Computed values

* Hg3SSe2 [P3m1, trigonal], uniaxial strain ∥ [11-20]: -2.4%: GAM atomic volume 31.0 Å³ per atom
* Ba2IrZnN [P4/mmm, tetragonal], uniaxial strain ∥ [110]: -2%: MACE-MPA-0 (machine-learned potential) atomic volume 26.7 Å³ per atom
* InAlN2 [Pmm2, orthorhombic]: PET-MAD-S 1.6 (machine-learned potential) atomic volume 12.8 Å³ per atom
* Pt6In2N [Fm-3m, cubic]: PET-OMat-S (machine-learned potential) atomic volume 16.0 Å³ per atom
* vacancy-ordered double perovskite Cs2HfCl6: DFT-r2SCAN atomic volume 31.8 Å³ per atom
* TaVPt2 [P4/mmm, tetragonal]: DFT-HSE06 atomic volume 15.0 Å³ per atom
* SnC [P6_3mc, hexagonal]: DFT-r2SCAN atomic volume 16.1 Å³ per atom
* TiSSe [P6_3mc, hexagonal]: rVV10 atomic volume 21.4 Å³ per atom
* MgAg2SiSe4 [I-42m, tetragonal]: PET-OMat-S (machine-learned potential) atomic volume 25.8 Å³ per atom
* A15 V3Sn, uniaxial strain ∥ [110]: -1%: DFT-HSE06 atomic volume 14.8 Å³ per atom; vs experiment: unstrained V3Sn (Pm-3n): volume 15.44 Å³/atom (diffraction)
* Ta2V3Al [R-3m, rhombohedral]: DFT-PBEsol atomic volume 14.8 Å³ per atom
* InMnGaF6 [P312], -1.5% biaxial strain in the (0001) plane: PBEsol0 atomic volume 16.2 Å³ per atom